When O36 Pb1 Si17 in I-4 is calculated with r²SCAN, the net spin moment is 0.00 μB per atom. We ran HSE on Ag1 Cr1 Se2 in R3m and found that its theoretical band gap Eg is 1.24 eV. When it is measured, the band gap is 0.5 eV (ordered layered phase, single crystal, optical conductivity from reflectivity).